Computed values

Crystal; Space group; System; Method; Result; experiment
cubic ScAuZnIn; F-43m; -; SCAN+rVV10; "density of states within about 0.2 eV of the Fermi energy 0.281 states/eV per atom; mean Fermi speed 8.817 10⁵ m/s"; -
hexagonal CrGa₂; P6/mmm; -; OFR2; "density of states within about 0.2 eV of the Fermi energy 0.514 states/eV per atom; mean Fermi speed 4.554 10⁵ m/s; spin polarisation of the electronic states near the Fermi level 28.38 %; largest local magnetic moment (spin contribution) 3.089 μB"; -
trigonal SrCaCd₂Sn₂; P3m1; -; r2SCAN; "density of states within about 0.2 eV of the Fermi energy 0.077 states/eV per atom; isotropic shear modulus μ (Hill approximation) 31.63 GPa; Hill-averaged Young's modulus 76.63 GPa; C11 95.72 GPa; C12 36.58 GPa; C13 22.58 GPa"; -
tetragonal Au₂Cu; P4/nmm; -; HSEsol; density of states within about 0.2 eV of the Fermi energy 0.236 states/eV per atom; -
tetragonal WPt₃; P4/mmm; -; BEEF-vdW; "density of states within about 0.2 eV of the Fermi energy 0.738 states/eV per atom; mean Fermi speed 5.412 10⁵ m/s"; -
tetragonal Ta₃Cu₂; I4/mmm; at 4 GPa; optB88-vdW; density of states within about 0.2 eV of the Fermi energy 0.577 states/eV per atom; -
Mo; Im-3m; +0.8% biaxial strain in the (110) plane; r2SCAN; "density of states within about 0.2 eV of the Fermi energy 0.572 states/eV per atom; mean Fermi speed 8.180 10⁵ m/s; polarization-averaged intraband plasma energy 8.566 eV; directionally averaged resistivity–mean free path product 6.324 10⁻¹⁶ Ω m²; strain energy per atom 2.709 meV atom⁻¹; direction-averaged in-plane stress σip (positive for tension) 3.505 GPa"; "Mo (Im-3m): product of resistivity and mean free path 6.2 10⁻¹⁶ Ω m² (film, 295 K, by Fuchs' model, Fuchs-Sondheimer fit of resistivity against thickness); unstrained Mo (Im-3m): plasma energy 7.5 eV"
BaSnTe; P-6m2; -; HSE06; "density of states within about 0.2 eV of the Fermi energy 0.586 states/eV per atom; mean Fermi speed 4.987 10⁵ m/s"; -